First-principles data

compound, symmetry, system, functional, remark, result, experiment
Ba2HFI2, P-4m2, -, vdW-DF2, doubtful, CBM effective mass 0.59 m_e, -
Na₂SiGeH₆, "Pm, no. 6", -, PBEsol, -, CBM effective mass 0.43 m_e, -
Mg₂RuInGa₂, "C2/m, no. 12", -, HSE06, -, atomic volume 18 Å³ per atom, -
AgSbF₄, "P4/mmm, no. 123", -, r2SCAN, -, mh* (harmonic average over directions) 1.655 m_e, -
SrAgF₄, "I4/mcm, no. 140", -, r2SCAN, -, crystal density 4.872 g/cc; mean distance to the closest neighbouring atom 2.164 Å; a 5.775 Å; c-axis length 11.10 Å; mean distance between the strontium site and the 8 closest atoms 2.492 Å, "a = 5.74, c = 11.12 Å (KBrF4 type)"
Sr₂TlInBr₂Cl₄, "P1, no. 1", -, MACE-MPA-0 (machine-learned potential), -, formation enthalpy -1.9 eV/atom, -
Al₃AsSb₂, "Pmm2, no. 25", -, PET-OMat-S+D3(BJ) (machine-learned potential), -, bulk modulus B 60 GPa, -
Mg4STe3, Pmm2, -, MS0, -, atomic volume 31 Å³ per atom, -
InMoO₄F, "C2/m, no. 12", uniaxially strained by +3% along [001], optB86b-vdW, -, computed lowest direct band-gap energy E_dir 3.977 eV, -
KAg₂SbCl₆, "R3̄, no. 148", -, r2SCAN, -, formation enthalpy -1.1 eV/atom, -
Al2Se5, I4/m, -, r2SCAN, -, formation enthalpy -0.7 eV/atom, -
MgHfIrGa, "F4̄3m, no. 216", -, PET-OMAD-S (machine-learned potential), -, softest optical mode frequency at q = 0 (negative if unstable) 124.9 cm⁻¹, -
Hg₂SnGeP₄, "I4̄, no. 82", -, r2SCAN, without LO-TO splitting, maximum zone-center phonon frequency (no LO-TO splitting) 363 cm⁻¹, -
Y₃Tl₃ZrTe₈, "R3̄m, no. 166", -, LDA, doubtful: it includes the strain energy of another functional's geometry, formation enthalpy -0.9 eV/atom, -
KAlSe₂, "C2, no. 5", -, r2SCAN, without LO-TO splitting, maximum zone-center phonon frequency (no LO-TO splitting) 450 cm⁻¹, -
In3Al4SbAs6, Cm, -, HSE06, -, computed Eg 1.1 eV, -
CuAu-ordered CuAlSe₂, -, -, LDA, -, softest optical mode frequency at q = 0 (negative if unstable) 57.05 cm⁻¹, -
In₅P₂As₃, "Cm, no. 8", at a pressure of 6 GPa, r²SCAN+D3(BJ)-ATM, -, computed lowest direct band-gap energy E_dir 0.928 eV, "In5P2As3 (alloy, F-43m): band gap = 0.79 eV (film, 77 K, photoluminescence)"
ZnCN2, R-3m, -, PBEsol, -, computed Eg 2.0 eV, ZnCN2 (I-42d): band gap = 4.32 eV (indirect gap)
F, "Cmce, no. 64", at a pressure of 2 GPa, PBEsol+D3(BJ), -, softest optical mode frequency at q = 0 (negative if unstable) 91.41 cm⁻¹, -
MgFePt₂, "P4/mmm, no. 123", +1% (001) biaxial strain, PBEsol, -, atomic volume 15 Å³ per atom, -
MoWSi₄, "Cmmm, no. 65", -, HSE06, -, bulk modulus B 235 GPa, -
LiZnAs, "Cmc2₁, no. 36", -, vdW-DF2, -, atomic volume 19 Å³ per atom, -
RbLi2InBr4Cl2, P-1, -, r2SCAN, -, CBM effective mass 0.80 m_e, -